Simulation summary

AuBa2P (space group Fm-3m), temperature: 600, carriers: holes, doping: 19 by phonons at Γ and the response to a field (r2SCAN+rVV10) → low-frequency dielectric constant used as input to AMSET 31.5, effective polar-optical-phonon (POP) energy 26 meV
tungsten(VI) oxide (space group P2_1/c) by r2SCAN → theoretical min. direct gap 2.22 eV [measured: WO3 (monoclinic, P21/c): band gap = 2.8 eV]
FSSbSeSn (space group C2/m) by HSE06+D3 → theoretical min. direct gap 1.50 eV, calculated density 5.51 g/cm^3
Al2C2Ca (space group P-3m1) by r2SCAN → heat of formation -0.4 eV atom⁻¹
LiCdTiNbO6 (space group Pc), (012) surface by r2SCAN → surface energy σ 1.0 J/m2
Ba6HfO8 (space group Fm-3m) by Boltzmann equation in r2SCAN → off-diagonal share of the lattice thermal conductivity at room temperature from r2SCAN Boltzmann transport 20.85 %, ratio of maximum to minimum directional lattice thermal conductivity at room temperature from the Boltzmann transport equation with the r2SCAN functional 1.00, lattice thermal conductivity along the least conductive direction at room temperature (BTE, r2SCAN) 1.84 W/m·K, ⟨Γ/ω⟩ (phonon BTE, r2SCAN, 300 K) 5.52 %, average lattice thermal conductivity at room temperature (r2SCAN) 1.8 W/m·K
SnP2O7 (space group P21/c) by HSE06 → mean atomic volume 13 A^3/atom [measured: SnP2O7 (Pa-3): volume = 14.04 Å³/atom (diffraction)]
lanthanum oxytelluride (space group I4/mmm), temperature: 300 by r2SCAN → lattice thermal conductivity along the most conductive direction at room temperature (BTE, r2SCAN) 9.59 W/m·K, κL (avg., isotopically pure, 300 K, r2SCAN-BTE) 7.83 W/m·K, four-phonon scattering fraction for heat-carrying modes at room temperature from the Boltzmann transport equation with r2SCAN 13.6 %, mean free path above which phonons carry half of the heat at room temperature (Boltzmann transport, r²SCAN) 25.5 nm, κ_lat along the a axis at room temperature from the phonon Boltzmann equation in r2SCAN 9.59 W/m·K, component of the lattice thermal conductivity tensor along b at room temperature (DFT-r2SCAN, BTE) 9.59 W/m·K
CsFe4Te4 (space group C2/m) by r2SCAN → magnetic moment per atom 0.0 μB/atom
Heusler Co2GeMn (111) surface by r2SCAN → surface energy σ 2.4 J/m2
Br4CsTl3 (space group Pm-3m) by HSE06 → theoretical Eg 3.0 eV
Al2TiO5 (space group Pnma) by r2SCAN → rigidity modulus 74 GPa, Young's modulus of elasticity 190 GPa [measured: Al2TiO5 (Cmcm): Young's modulus = 18 GPa (300 to 1260 K, mean over range, likely microcracked ceramic)]